First-principles data

PET-OMAD-S (machine-learned potential) predicts that Al2SiS (I-42d) has a cell volume per atom of 21.5 Å^3/atom. r2SCAN predicts that CaAl2O4 (monocalcium aluminate) (P2_1/m) (+1.2% uniaxial strain along [100]) (remark: without LO-TO splitting) has an ω_max(Γ) of 761 cm^-1. As measured, TiIr3 (Pm-3m) has a volume of 14.21 Å³/atom (diffraction). vdW-DF-C09 gives L12 TiIr3 (Pm-3m) a cell volume per atom of 14.1 Å^3/atom. As measured, ZnO (P63mc) has a highest zone-centre phonon of 552 cm⁻¹ (the silent B1 mode, at 10 K, by inelastic neutron scattering, on a single crystal). Tersoff (force field) gives B3 zinc(II) oxide (+2.4% uniaxial strain along [001], other dimensions held) (remark: without LO-TO splitting) an ω_max(Γ) of 693 cm^-1. HSE06 predicts that HInS2 (R3m) has a ΔHf of -0.44 eV/atom. HISS predicts that Sc4Sb2AsTe (Cmmm) has a theoretical bandgap of 0.00 eV. MACE-MPA-0 (machine-learned potential) gives B5Bi2As2Sb (R3m) (-1% biaxial strain in the (0001) plane) an energy relative to the unstrained structure of 1.998 meV atom⁻¹ and a mean in-plane stress (negative in compression) of -1.879 GPa. Experimentally, YTiGe (P4/nmm) has a volume of 20.85 Å³/atom (diffraction). MS0 gives YTiGe (P4/nmm) a cell volume per atom of 21.0 Å^3/atom.